DFT results

compound & space group & method & result & observed \\
\hline
CoNi$_{4}$Al$_{3}$Si$_{2}$ & Amm2, no. 38 & GGA-PBEsol & volumetric mass density 6.362 g/cc; mean distance to the closest neighbouring atom 2.402 Å; unit cell dimension a 2.831 Å; unit cell dimension b 3.984 Å; c-axis length 19.94 Å; average nearest-neighbor distance around Al (CN = 8) 2.467 Å & - \\
GdGa$_{3}$O$_{6}$ & R3, no. 146 & DFT-LDA & volumetric mass density 7.351 g/cc; mean distance to the closest neighbouring atom 1.956 Å; unit cell dimension a 5.172 Å; c-axis length 13.53 Å; average nearest-neighbor distance around Ga (CN = 6) 1.994 Å; average nearest-neighbor distance around Gd (CN = 6) 2.315 Å & - \\
In$_{2}$Al$_{2}$P$_{3}$As & Cmm2, no. 35 & GGA-PBE & volumetric mass density 3.885 g/cc; mean distance to the closest neighbouring atom 2.458 Å; unit cell dimension a 8.149 Å; unit cell dimension b 8.180 Å; c-axis length 5.789 Å; average nearest-neighbor distance around Al (CN = 4) 2.428 Å & - \\
RbGaO$_{2}$ & I4$_{1}$/amd, no. 141 & GGA-PBEsol & volumetric mass density 4.270 g/cc; mean distance to the closest neighbouring atom 2.221 Å; average nearest-neighbor distance around Ga (CN = 4) 1.808 Å & - \\
K$_{3}$BiS$_{4}$ & Cmc2$_{1}$, no. 36 & GGA-PBE & volumetric mass density 3.031 g/cc; mean distance to the closest neighbouring atom 2.757 Å; unit cell dimension a 10.93 Å; unit cell dimension b 11.57 Å; c-axis length 7.876 Å; average nearest-neighbor distance around Bi (CN = 4) 2.477 Å & - \\
CsRbCl$_{2}$ & P4/mmm, no. 123 & GGA-PBEsol & volumetric mass density 3.776 g/cc; mean distance to the closest neighbouring atom 3.457 Å; average nearest-neighbor distance around Rb (CN = 8) 3.457 Å; average nearest-neighbor distance around Cs (CN = 8) 3.457 Å & - \\
monoclinic YNbO$_{4}$ & - & GGA-PBEsol & volumetric mass density 5.632 g/cc; mean distance to the closest neighbouring atom 1.951 Å; unit cell dimension a 6.998 Å; unit cell dimension b 10.91 Å; c-axis length 5.057 Å; conventional unit cell angle β 131.3 deg & density 5.52 g/cm³, a = 7.645, b = 10.999, c = 5.317 Å (structure refinement by Weitzel & Schröcke, on the paper's own axes) \\
Cs2Au2I5Cl & I4mm & GGA-PBEsol & volumetric mass density 5.774 g/cc; mean distance to the closest neighbouring atom 2.893 Å; unit cell dimension a 8.140 Å; c-axis length 11.54 Å; average Cl nearest-neighbor distance 2.352 Å; average I nearest-neighbor distance 2.676 Å & - \\